DFT results

We ran hybrid DFT (HSE06) on Pb<sub>6</sub>CdSTe<sub>6</sub> [R3m] (biaxially strained by -1.5% in the (0001) plane) and found that its atomic volume is 31.9 Å³ per atom. We ran DFT (LDA) on HfGa<sub>2</sub> [Cmcm] and found that its atomic volume is 17.0 Å³ per atom. As measured, HfGa2 (I41/amd) has a volume of 17.36 Å³/atom (diffraction). When PdCu2Al3 [P4/mmm] is calculated with DFT (r2SCAN), the atomic volume is 13.4 Å³ per atom. When Fr<sub>5</sub>CuO<sub>2</sub>Te [P4/mmm] is calculated with r2SCAN+D3(BJ)-ATM, the atomic volume is 39.6 Å³ per atom. We ran DFT (r2SCAN) on zinc titanium nitride [I-42d] (biaxially strained by +3% in the (001) plane) and found that its atomic volume is 12.2 Å³ per atom. When Rb₂AcBiS₄ [P2/m] (at 6 GPa) is calculated with DFT (r2SCAN), the atomic volume is 27.6 Å³ per atom. We ran DFT (PBEsol) on CaAl2SnO6 [R3] and found that its atomic volume is 10.3 Å³ per atom. When TaNi<sub>5</sub> [F-43m] is calculated with SevenNet-0 (machine-learned potential), the atomic volume is 11.9 Å³ per atom. We ran PET-OMat-S (machine-learned potential) on Ba<sub>2</sub>N<sub>2</sub>H [C2/c] and found that its atomic volume is 21.7 Å³ per atom. When Cs2MgH4 [I4/mmm] is calculated with DFT (PBEsol), the atomic volume is 18.7 Å³ per atom. In experiments on Cs2MgH4 (Pnma), the volume is 23.59 Å³/atom (diffraction). When Pd<sub>4</sub>PtAg<sub>4</sub> [I4/mmm] (uniaxially strained by +2% along [001]) is calculated with TM, the atomic volume is 15.6 Å³ per atom. We ran optB88-vdW on InPtPd<sub>2</sub> [P4/mmm] and found that its atomic volume is 16.6 Å³ per atom. We ran hybrid DFT (HSE06) on Mg4RhAu [P4/mmm] and found that its atomic volume is 17.8 Å³ per atom. When SeTe<sub>2</sub> [P1] (biaxially strained by -1% in the (001) plane) is calculated with HSE06+D3, the atomic volume is 31.9 Å³ per atom. We ran hybrid DFT (HSE06) on Ga<sub>2</sub>SbS<sub>4</sub> [I4/m] and found that its atomic volume is 24.3 Å³ per atom. We ran Stillinger-Weber (force field) on Cd<sub>2</sub>Zn<sub>3</sub>S<sub>2</sub>Se<sub>3</sub> [Imm2] and found that its atomic volume is 23.4 Å³ per atom. When Sn3Te5Se [R3] is calculated with DFT (LDA), the atomic volume is 28.8 Å³ per atom. We ran DFT (r2SCAN) on CaYSe<sub>2</sub> [P4/mmm] and found that its atomic volume is 24.7 Å³ per atom. When Rb2KI3 [P-3m1] is calculated with hybrid DFT (HSE06), the atomic volume is 49.6 Å³ per atom. We ran DFT (r2SCAN) on WCuAl [P4/nmm] and found that its atomic volume is 14.2 Å³ per atom. We ran DFT (r2SCAN) on hafnium zirconate [P-4m2] (SL with (m, n) = (1, 1)) and found that its atomic volume is 11.2 Å³ per atom. When magnesium monoxide [P3m1] is calculated with DFT (r2SCAN), the atomic volume is 11.8 Å³ per atom. Experimentally, MgO (Fm-3m) has a volume of 9.34 Å³/atom (300 K, diffraction). We ran DFT (r2SCAN) on Mo2WAl [P4/mmm] and found that its atomic volume is 15.5 Å³ per atom. When SrS3 [P-421m] is calculated with DFT (r2SCAN), the atomic volume is 22.6 Å³ per atom.